Calculations on Cr3P (I-4) (+0.5% biaxial strain in the (001) plane) with MACE-MPA-0 (machine-learned potential) (remark: doubtful) yield a strain-induced change in total energy of 0.655 meV atom⁻¹ and an average in-plane stress (tensile positive) of 1.849 GPa.
With rVV10, we obtain for ordered Hf0.75Zr0.25S2 (P-3m1) a mh* (harmonic average over directions) of 0.699 m₀.
With rev-vdW-DF2, we obtain for PbSnO2 (P4mm) an elastic stiffness c33 of 28.89 GPa, an elastic stiffness c44 of 23.14 GPa and a VRH Poisson's ratio of 0.268.
With PBE, we obtain for ScIn2AlN4 (P4mm) a lowest ω_opt(Γ) (< 0 if imaginary) of -187.2 cm⁻¹.
Calculations on ZrTiSn2S8 (P2/m) with LDA yield a density of electronic states g(E) within roughly 0.4 eV on either side of the Fermi level of 0.199 states/eV per atom.
Calculations on LaBiSc2O6 (P-3m1) with PBE yield a conduction-band effective mass of 0.53 m₀.
Calculations on ScGaO3 (Pnma) (-0.75% uniaxial strain along [001]) with PBE yield a volume of 10.3 Å³/atom.
With PBE, we obtain for a nanosheet of MgO an EA of 2.00 eV.
With MS2, we obtain for a sheet of Bi3SbTe6 (+0.8% biaxial strain in its plane) a strain-induced change in total energy of 0.871 meV atom⁻¹ and an average in-plane stress (tensile positive) of 0.576 N/m.
Calculations on Si3Ge2Sn (P3m1) with LDA yield an incompressibility of 77 GPa.
With PBEsol, we obtain for CoPdSi (P-62m) (no spin) a volume of 12.2 Å³/atom.
Calculations on Co3Pt2Ni3 (Pm) (+3% uniaxial strain along [010]) with PBEsol yield a lattice parameter a of 4.454 Å, a lattice parameter b of 2.658 Å, a c-axis length of 8.274 Å, a ρ of 12.83 g/cc, a mean nearest-neighbour distance of 2.464 Å and a d_min(Co–first shell) of 2.414 Å.
Calculations on Cu2TaNbO6 (R3) with PBE (remark: doubtful) yield a mh* (harmonic average over directions) of 2.165 m₀.
With r2SCAN, we obtain for ordered Ta0.5Nb0.5C (P4/mmm) (-0.75% uniaxial strain along [110]) (remark: without LO-TO splitting) a highest-frequency Γ mode without LO–TO splitting of 597 cm⁻¹.
With PBEsol, we obtain for HfZrGe2O8 (I-4) (-3% biaxial strain in the (001) plane, other dimensions held) a strain-induced change in total energy of 36.99 meV atom⁻¹ and an average in-plane stress (tensile positive) of -20.23 GPa.
Calculations on CsPbBr2I (P4/mmm) (-0.8% biaxial strain in the (100) plane) with PBEsol (remark: without LO-TO splitting) yield a highest-frequency Γ mode without LO–TO splitting of 99 cm⁻¹.
Calculations on BeSeO4 (I-4) with r2SCAN yield a lowest ω_opt(Γ) (< 0 if imaginary) of 178.2 cm⁻¹.
With GFN1-xTB (tight binding), we obtain for InGa2AlP4 (Cm) (+2% biaxial strain in the (010) plane) a volume of 23.5 Å³/atom.
Calculations on stannite-type Cu2CdSnSe4 (+0.5% biaxial strain in the (001) plane) with PBEsol (remark: doubtful) yield an εzz (z normal to the (001) plane) of -0.646 %.
With GFN1-xTB (tight binding), we obtain for zinc-blende InAs (+1% biaxial strain in the (001) plane) (remark: without LO-TO splitting) a highest-frequency Γ mode without LO–TO splitting of 226 cm⁻¹. In experiments on unstrained InAs (zincblende, F-43m), the highest zone-centre phonon is 217.4 cm⁻¹ (300 K, polarized micro-Raman).
With PBE0@PBE, we obtain for Ga2TeSe (P-6m2) (P-6m2 order with 30% unlike pairs) a theoretical band gap of 1.35 eV. As measured, GaTe0.5Se0.5 (alloy, monoclinic, C2/m) has a band gap of 1.8 eV (nanostructure, photoluminescence).
Calculations on Sc2GaN3 (C2/m) with PET-MAD-S 1.6 (machine-learned potential) yield a volume of 10.7 Å³/atom.
With r2SCAN, we obtain for YScGaN3 (Imm2) a ρ of 5.667 g/cc, a mean nearest-neighbour distance of 2.202 Å, a lattice parameter a of 3.209 Å, a lattice parameter b of 4.693 Å, a c-axis length of 9.556 Å and an avg. NN distance at the Ga site (6 neighbors) of 2.249 Å.
Calculations on KScO2 (R-3m) (+0.8% biaxial strain in the (0001) plane) with MACE-MPA-0 (machine-learned potential) (remark: without LO-TO splitting) yield a highest-frequency Γ mode without LO–TO splitting of 493 cm⁻¹.
Calculations on ordered TiS1.5Se0.5 (P3m1) with LDA yield a heat of formation of -1.41 eV atom⁻¹.
Calculations on a nanosheet of GeSb2Se4 with LDA (remark: doubtful) yield a valence band maximum below the vacuum level of 4.99 eV.
With r2SCAN+rVV10, we obtain for Mg2CeLa (Fm-3m) (+0.5% biaxial strain in the (001) plane) a density of electronic states g(E) within roughly 0.2 eV on either side of the Fermi level of 1.766 states/eV per atom, a mean Fermi velocity ⟨vF⟩ of 1.493 10⁵ m/s, a spin polarization near the Fermi level of 46.74 % and a largest local magnetic moment (spin contribution) of 0.957 μ_B.
With r2SCAN, we obtain for rhombohedral BiFeO3 (R3c) a largest local magnetic moment (spin contribution) of 3.944 μ_B. In the lab, it shows an ordered moment of 3.75 μB (R3c, for Fe).
With WC, we obtain for HfTaC (P3m1) a volume of 14.7 Å³/atom.
Calculations on GaAlO3 (R3c) (-2% biaxial strain in the (0001) plane) with PBE (remark: doubtful) yield an εzz (z normal to the (0001) plane) of 1.214 %.
With PBE, we obtain for a nanosheet of SnS2 a mean nearest-neighbour distance of 2.598 Å, a thickness excluding van der Waals radii of 2.958 Å, a lattice parameter a of 3.699 Å and an avg. NN distance at the Sn site (6 neighbors) of 2.598 Å.
With PBEsol, we obtain for Pt3Ge2 (Cmcm) a lattice parameter a of 3.457 Å, a lattice parameter b of 12.17 Å, a c-axis length of 7.597 Å, a ρ of 15.18 g/cc, a mean nearest-neighbour distance of 2.558 Å and a d_min(Pt–first shell) of 2.546 Å.